When 10H-SiC [#156] (+3.6% uniaxial strain along [1-100]) is calculated with r2SCAN, the V/N is 10.6 Å3/atom. In the lab, unstrained SiC (P3m1) shows a volume of 10.34 Å³/atom (diffraction).
When W2Mo2S7Se [#156] (-1% biaxial strain in the (0001) plane) is calculated with PBE+D3(BJ), the directionally averaged hole effective mass (harmonic mean) is 0.908 m_0, the ΔE vs. the undeformed cell is 3.471 meV per atom and the mean in-plane stress (negative in compression) is -2.992 GPa.
When CoFe [#38] (+2.4% biaxial strain in the (100) plane) is calculated with PBEsol, the DOS within ~0.2 eV of EF is 0.941 states/eV per atom, the near-EF spin polarization is -62.57 %, the largest atomic spin magnetic moment is 2.651 μ_B and the mean in-plane stress (negative in compression) is 8.784 GPa. Measurements on unstrained CoFe (Pm-3m) find an ordered moment of 2.9 μB (for Fe, ordered alloy, neutron diffraction and magnetometer).
We ran r²SCAN+rVV10 on WMoO6 [Pmn21] and found that its unit-cell edge length a is 3.720 Å, its b lattice parameter is 13.76 Å, its lattice parameter c is 3.833 Å, its density is 6.363 g/cm3, its average distance from each atom to its closest neighbor is 1.776 Å and its shortest O–X distance (X in the first shell) is 1.673 Å.
When a nanosheet of TiSnS4 (on the lattice of ZrSnS4) is calculated with PBE, the electron affinity is 6.34 eV.
When Ta2O5 [#59] (on the lattice of V2O5) is calculated with PBE0, the computed bandgap is 5.01 eV. Experiment gives unstrained Ta2O5 (phase not stated) a band gap of 3.9 eV.
We ran PBEsol on Sc2GaN3 [I4/mmm] (-2.4% uniaxial strain along [001]) and found that its unit-cell edge length a is 3.149 Å, its lattice parameter c is 12.84 Å, its density is 5.260 g/cm3, its average distance from each atom to its closest neighbor is 2.099 Å, its shortest N–X distance (X in the first shell) is 2.098 Å and its longest N–neighbour distance in the first coordination sphere is 2.227 Å.
We ran CHGNet 0.3.0 (machine-learned potential) on HfZrGe2O8 [#21] and found that its Voigt–Reuss–Hill shear modulus is 41.29 GPa, its Young's modulus (Voigt–Reuss–Hill average) is 114.4 GPa, its Poisson's ratio (Voigt–Reuss–Hill average) is 0.385, its longitudinal wave velocity of the polycrystalline aggregate is 6.136 km/s, its transverse sound velocity vt of the polycrystalline aggregate is 2.650 km/s and its elastic Debye temperature θD is 381.2 K.
When cubic HfO2 [Fm-3m] is calculated with HSE06@PBE, the computed bandgap is 5.69 eV. In experiments on HfO2 (phase not stated), the band gap is 5.5 eV.
When Ba3Mg2Zr3Sb10 [#38] is calculated with PET-MAD-S 1.6 (machine-learned potential), the formation energy per atom is -0.60 eV per atom.
When CoNiSi4 [C2/m] (+1.5% biaxial strain in the (001) plane) is calculated with PBEsol, the unit-cell edge length a is 12.69 Å, the b lattice parameter is 3.825 Å, the lattice parameter c is 6.462 Å, the density is 4.961 g/cm3, the average distance from each atom to its closest neighbor is 2.302 Å and the shortest Si–X distance (X in the first shell) is 2.282 Å.
We ran PBE on InCu3O2 [#3] and found that its V/N is 16.2 Å3/atom.
We ran PBE on Bi2FeAlO6 [R3] (-0.75% biaxial strain in the (0001) plane) and found that its unit-cell edge length a is 5.498 Å, its lattice parameter c is 13.91 Å, its density is 8.166 g/cm3, its average distance from each atom to its closest neighbor is 2.002 Å, its shortest O–X distance (X in the first shell) is 1.890 Å and its longest O–neighbour distance in the first coordination sphere is 2.001 Å.
We ran PBE on Li2TaNbS6 [#148] (remark: doubtful: it includes the strain energy of another functional's geometry) and found that its formation energy per atom is -0.97 eV per atom.
We ran PBE on phenacite-type Ge3N4 (remark: doubtful: it includes the strain energy of another functional's geometry) and found that its formation energy per atom is -0.06 eV per atom. In experiments on Ge3N4 (phase not stated), the formation enthalpy is -68.2 kJ/mol (298 K).
When GeSi3 [C2/m] is calculated with GFN1-xTB (tight binding), the V/N is 22.5 Å3/atom.